Simulation summary

Q: What does PBE0 give for O3W [#185]?
A: The ΔHf is -2.12 eV per atom.
When O3W (monoclinic, P21/c) is measured, the formation enthalpy is -2.184 eV/atom (298 K).

Task: estimate the r²SCAN result for BaO3Ru [#31].
Answer: total magnetic moment per atom 0.00 Bohr magnetons per atom
As measured, BaO3Ru (3C cubic perovskite, Pm-3m) has a saturation moment per atom of 0.16 μB.

Q: What does r²SCAN give for RbBaCaH3S [P4/nmm]?
A: The elastic shear modulus is 19 GPa and the tensile modulus is 47 GPa.

Task: estimate the r²SCAN result for CdAl8B14 [P-6m2].
Answer: volume per atom 9.4 Å³/atom

Q: What does r²SCAN give for C2Nb2Zr [#166]?
A: The elastic shear modulus is 131 GPa and the tensile modulus is 330 GPa.

Q: What does r²SCAN give for the CuGa2LiO4(01-12) surface [#164]?
A: The ionisation energy is 4.54 eV.

Q: What does r²SCAN give for the Pt5Rh(10-12) surface [#164] (remark: perhaps lowered by a distortion)?
A: The γ_surf is 1.85 J/m2.

Task: estimate the r²SCAN+rVV10 result for the AgI(01-13) surface [#164].
Answer: γ_surf 0.21 J/m2